| formula | symmetry | system | experiment | method | volume [Å³/atom] |
|---|---|---|---|---|---|
| Li5Cd2 | R-3m, #166 | - | - | LDA | 17 |
| wurtzite InN | P63mc | +3% biaxial strain in the (0001) plane | unstrained InN (P63mc): volume = 15.39 Å³/atom (diffraction) | PBE | 17 |
| rutile SnO2 | P42/mnm | - | volume = 11.91 Å³/atom (diffraction) | LDA | 12 |
| zinc-blende gallium monoarsenide | F-43m, #216 | (001)-plane biaxial strain: -1.5% | unstrained GaAs (F-43m): volume = 22.59 Å³/atom (diffraction) | PBE+D4 | 22 |
| TiAgIr2 | P4/mmm, #123 | - | - | PBEsol | 15 |
| Al3S2 | R32 | - | - | PBE | 25 |
| In2GaP2As | I-4m2 | - | - | GFN1-xTB (tight binding) | 25 |
| IrPdSi2 | P4/mmm, #123 | - | - | r2SCAN+SOC | 14 |
| AlB2-type zirconium boride | - | - | volume = 10.18 Å³/atom (diffraction) | PBE | 10 |
| Nb3Ag | Cmmm, #65 | - | - | r2SCAN | 18 |
| rock-salt ZrN | Fm-3m | - | volume = 11.99 Å³/atom (diffraction) | PBE | 12 |
| Li2O | Fm-3m | at 6 GPa | Li2O (Fm-3m) at ambient pressure: volume = 8.23 Å³/atom (diffraction) | rigid-ion Morse (force field) | 8 |
| NaNCO | R3m, #160 | at 2.5 gigapascals | NaNCO (R3m) at ambient pressure: volume = 13.93 Å³/atom (diffraction) | LDA | 12 |
| half-Heusler TiPtGe | F-43m | - | - | LDA | 17 |
| Sc3Pt2Au | P-3m1, #164 | - | - | PBEsol | 18 |
| half-Heusler TiPdSn | F-43m | - | - | PET-MAD-S 1.6+D3(BJ) (machine-learned potential) | 19 |
| half-Heusler titanium cobalt antimonide | - | at 2 gigapascals | - | PET-OMAD-S (machine-learned potential) | 16 |
| BaHg | Pm-3m | - | - | rSCAN | 37 |
| Ir3Rh | P-6m2 | - | - | PET-OMat-S (machine-learned potential) | 14 |
| hcp Zn | P63/mmc | +3.6% uniaxial strain along [11-20] | unstrained Zn (P63/mmc): volume = 15.21 Å³/atom (diffraction) | rev-vdW-DF2 | 15 |
| ordered W0.5Mo0.5N | Pmm2, #25 | - | - | r2SCAN | 10 |
| D022 TaNi3 | I4/mmm | - | volume = 12.26 Å³/atom (diffraction) | SevenNet-l3i5 (machine-learned potential) | 12 |
| RhAl (rhodium aluminide) | P3m1, #156 | - | - | r2SCAN | 14 |
| face-centered cubic metallic silver | - | (001)-plane biaxial strain: -0.75% | unstrained Ag (Fm-3m): volume = 16.87 Å³/atom (diffraction) | r2SCAN | 17 |
| Ca2N | R-3m | - | volume = 24.02 Å³/atom (298 K, diffraction) | MACE-MPA-0 (machine-learned potential) | 23 |
| rutile-type zinc(II) fluoride | - | at 4 gigapascals | ZnF2 (P42/mnm) at ambient pressure: volume = 11.55 Å³/atom (diffraction) | PBE | 12 |
| ordered Hf0.5Zr0.5N | P-6m2, #187 | - | - | WC | 12 |
| GaAl2N3 | I4/mmm, #139 | - | - | LDA | 8 |
| HfZr2TiN4 | I-4m2 | - | - | SevenNet-l3i5 (machine-learned potential) | 12 |
| rock-salt NaCl | Fm-3m, #225 | at 4 gigapascals | NaCl (Fm-3m) at ambient pressure: volume = 22.42 Å³/atom (295 K, diffraction) | PBEsol | 20 |
| Cu2HgI4 (copper tetraiodomercurate) | P-42m, #111 | - | volume = 32.40 Å³/atom (diffraction) | PBEsol | 32 |
| 2H graphite (carbon) | - | -3% [11-20] uniaxial strain | unstrained C (P63/mmc): volume = 8.82 Å³/atom (diffraction) | GFN1-xTB (tight binding) | 8 |